DFT results

According to GGA-PBEsol, K₂Li₂OI₂ in I4/mmm, No. 139 (remark: doubtful) has a hole effective mass (harmonic mean over directions) of 2.165 m_0.

At the LDA level, cubic BaCl₂ (+1% uniaxial strain along [001]) shows a V/N of 30.8 A^3/atom. Experimentally, unstrained BaCl2 (Fm-3m) has a volume of 32.95 Å³/atom (diffraction).

At the GGA-PBE level, PdIn₂ in R3m, No. 160 shows a density of states within about 0.2 eV of the Fermi energy of 0.422 states/eV per atom and an average Fermi velocity of 7.570 10⁵ m/s.

At the PET-OMat-S (machine-learned potential) level, PtPdCo₂Si₄ in Pm, No. 6 shows a V/N of 13.5 A^3/atom.

At the GGA-PBEsol level, Zr₂FeCu₃ in R3̄m, No. 166 (on the lattice of Zr2FePt3) shows an average nearest-neighbour interatomic distance of 2.674 Å and an average nearest-neighbor distance at the 12-coordinate Cu site of 2.800 Å.

At the PET-MAD-S 1.6 (machine-learned potential) level, CaCuP in P6₃/mmc, No. 194 (-0.75% biaxial strain in the (0001) plane) shows a strain-induced change in total energy of 1.321 meV per atom and a half-trace of the in-plane stress tensor (compression negative) of -1.553 GPa.

According to PET-MAD-S 1.6 (machine-learned potential), InAlAsSb in R3m has a formation energy of -0.34 eV atom⁻¹.

At the MACE-MPA-0 (machine-learned potential) level, K₃SbTe₄ in R3c, No. 161 (-2.4% uniaxial strain along [11-20]) (remark: doubtful) shows a strain-induced change in total energy of 0.434 meV per atom and an axial stress under uniaxial loading (tensile positive) of -0.140 GPa.